Simulation summary

(100) antiferrodistortive strontium titanate surface, 5.5 Å thick film | PBEsol | calculated VBM–CBM gap: 3.2 eV [experimental value: bulk SrTiO3 (perovskite, I4/mcm): band gap = 3.22 eV (single crystal, 8 K, photoluminescence)]
(010) GaAl$_{2}$PAs$_{2}$ surface (space group #44), 12.0 Å thick film | LAK | calculated VBM–CBM gap: 1.7 eV
Zr2PbSi (space group Pmn21), (100) surface, 6.0 Å film | PBE | calculated VBM–CBM gap: 0.0 eV
Hf2Si2SeS (space group P4mm) | HSE06 | calculated VBM–CBM gap: 0.0 eV